{"compound": "HfTi2SnO8", "space_group": "Imm2, no. 44", "method": "SevenNet-0 (machine-learned potential)", "volume per atom [Å^3/atom]": 12}
{"compound": "TiInO3", "space_group": "R3c, no. 161", "method": "PBEsol", "volume per atom [Å^3/atom]": 11}
{"compound": "AgAu4Sb", "space_group": "P-6m2, no. 187", "method": "PBEsol", "volume per atom [Å^3/atom]": 19}
{"compound": "Ga4N3As", "space_group": "P3m1", "method": "GFN1-xTB (tight binding)", "volume per atom [Å^3/atom]": 16}
{"compound": "NaLaMoO5", "space_group": "P4/nmm, no. 129", "method": "PBEsol", "volume per atom [Å^3/atom]": 16}
{"compound": "FeTi2S2Se2", "space_group": "C2/m, no. 12", "system": "at a pressure of 10 GPa", "method": "GFN1-xTB (tight binding)", "remark": "doubtful: it relaxed to a cell whose proportions differ from the given one's by over 8%", "volume per atom [Å^3/atom]": 14}
{"compound": "K2TeBrF6", "space_group": "Fm-3m", "method": "PBEsol", "volume per atom [Å^3/atom]": 23}
{"compound": "BiTiO3", "space_group": "R3m", "method": "MACE-MPA-0 (machine-learned potential)", "volume per atom [Å^3/atom]": 13}
{"compound": "Sr6CN2Se", "space_group": "P4/mmm, no. 123", "method": "r2SCAN", "volume per atom [Å^3/atom]": 25}
{"compound": "Zn3SSeTe", "space_group": "P3m1, no. 156", "method": "PBEsol", "volume per atom [Å^3/atom]": 23}
{"compound": "CaCdO2", "space_group": "P4/mmm, no. 123", "method": "MACE-MPA-0 (machine-learned potential)", "volume per atom [Å^3/atom]": 14}
{"compound": "Cd4ZnTe5", "space_group": "Imm2", "system": "-2% biaxial strain in the (001) plane", "method": "PET-OMAD-S (machine-learned potential)", "volume per atom [Å^3/atom]": 32}
{"compound": "CaCo2Ge2", "space_group": "I4/mmm, no. 139", "method": "PBEsol", "volume per atom [Å^3/atom]": 16}
{"compound": "rutile GeO2", "method": "PET-OMat-S (machine-learned potential)", "volume per atom [Å^3/atom]": 10, "measured": "volume 9.26 Å³/atom (diffraction)"}
{"compound": "Pb2ScTaO6", "space_group": "Pmm2", "method": "LDA", "volume per atom [Å^3/atom]": 13}
{"compound": "CsCl-type LiAu", "space_group": "Pm-3m", "method": "PBE+SOC", "volume per atom [Å^3/atom]": 15}